Simulation summary

When ScTi3N3 (Pm-3m) is calculated with r2SCAN, the cell volume per atom is 11 Å³/atom.
We ran r2SCAN on PtCuSi (Pnma, no. 62) and found that its cell volume per atom is 14 Å³/atom.
We ran r2SCAN on yttrium oxyorthosilicate (Y₂SiO₅) (Pnma, no. 62) and found that its cell volume per atom is 12 Å³/atom. Experiment gives Y2SiO5 (C2/c) a volume of 13.32 Å³/atom (diffraction).
When LaBiO₃ (R-3, no. 148) is calculated with HSE06, the cell volume per atom is 18 Å³/atom.
We ran r2SCAN on Zn₂GeAs₅ (I-42m, no. 121) and found that its cell volume per atom is 23 Å³/atom.
We ran r2SCAN on La₄PtGa₁₂ (Im-3m, no. 229) and found that its cell volume per atom is 21 Å³/atom.
We ran r²SCAN+U on SrCoTi₂O₆ (Pmn2₁, no. 31) and found that its cell volume per atom is 11 Å³/atom.
When MoTeSe (P-3m1, no. 164) is calculated with r²SCAN+rVV10, the cell volume per atom is 23 Å³/atom.
We ran HSE06 on MgZnO2 (Pmc21) and found that its cell volume per atom is 12 Å³/atom.
When NiCmO₃ (Pnma, no. 62) is calculated with r2SCAN, the cell volume per atom is 11 Å³/atom.
When ScTi₂N₃ (Immm, no. 71) is calculated with PBEsol, the cell volume per atom is 10 Å³/atom.
When TiWRe₂ (Fm-3m, no. 225) is calculated with r2SCAN, the cell volume per atom is 15 Å³/atom.
We ran HSEsol on BaPbHf₂Se₂S₄ (Pmn2₁, no. 31) and found that its cell volume per atom is 24 Å³/atom.
We ran r²SCAN+D4 on ScSb₃Te₆ (R-3m, no. 166) and found that its cell volume per atom is 33 Å³/atom.
We ran r2SCAN on YTh₃C₂As₂ (C2, no. 5) and found that its cell volume per atom is 21 Å³/atom.
We ran r²SCAN+rVV10 on Al₂Mo₃N₆ (P6₃/mcm, no. 193) and found that its cell volume per atom is 10 Å³/atom.